Computed values

Formula & Space group & Case & Method & Calculated band-gap energy [eV] & experimental value \\
\hline
rock-salt RbCl & - & - & evGW0@r²SCAN & 8.26 & band gap = 8.2 eV (NaCl type) \\
Nb$_{3}$Mo$_{3}$RuCu & Pmm2 & - & PBEsol & 0.00 & - \\
CsInTe$_{2}$ & I$\bar{4}$m2 & - & HSE06 & 1.41 & CsInTe2 (I4/mcm): band gap = 2.16 eV \\
Sr$_{2}$AuP & Fm$\bar{3}$m & - & MS2 & 0.71 & - \\
In$_{2}$STe$_{2}$ & Cm & - & r²SCANh & 2.01 & - \\
Nb6InBi & Pm-3 & - & PBEsol & 0.00 & - \\
Ag$_{3}$PS$_{4}$ & Pmn2$_{1}$ & - & HSE06 & 2.21 & band gap = 2.43 eV (powder, diffuse reflectance) \\
Hf2TaReS4Se4 & C2/m & - & HSE06+D3(BJ) & 0.00 & - \\
BiSBr & P6$_{3}$mc & with the lattice vectors of BiSeBr & HLE17 & 2.19 & unstrained BiSBr (Pnma): band gap = 1.95 eV (experimental value quoted from Springer Materials) \\
Ba$_{2}$CuSeO$_{6}$ & Fm$\bar{3}$m & - & LDA & 0.00 & - \\
In2Ga2Sb3As & P3m1 & - & HSE03 & 0.00 & - \\
CsLiS & P$\bar{6}$m2 & - & PBEsol & 2.35 & - \\
Ta$_{2}$Ni$_{4}$AlGe$_{5}$ & I4/mmm & - & r2SCAN & 0.00 & - \\
Ca$_{2}$Sn$_{3}$Al & Cm & with the lattice vectors of Ca$_{2}$Ga$_{3}$Al & HSE06 & 0.00 & - \\
Sc$_{2}$AlO & P6$_{3}$/mmc & - & HSE12s & 0.00 & - \\
VPd & Pmma & -0.75% uniaxial strain along [100] & PBEsol+DMFT & 0.00 & - \\